1. Mo3N2 (space group C2/c, #15): optPBE-vdW mean density of states in a window of roughly ±0.4 eV centred on EF 0.597 states/eV per atom
2. TaIr (space group Pmma, #51): HSEsol mean density of states in a window of roughly ±0.4 eV centred on EF 0.600 states/eV per atom
3. LaFeO3 (space group Imma, #74): r2SCAN meta-GGA mean density of states in a window of roughly ±0.4 eV centred on EF 0.187 states/eV per atom, spin polarization near the Fermi level -31.69 %, largest local magnetic moment (spin contribution) 4.031 μB; vs experiment: LaFeO3 (Pnma): ordered moment = 4.4 μB (for Fe, 110 K, neutron powder diffraction)
4. SrAg9Zn3 (space group C2/m): r2SCAN+D4 mean density of states in a window of roughly ±0.4 eV centred on EF 0.319 states/eV per atom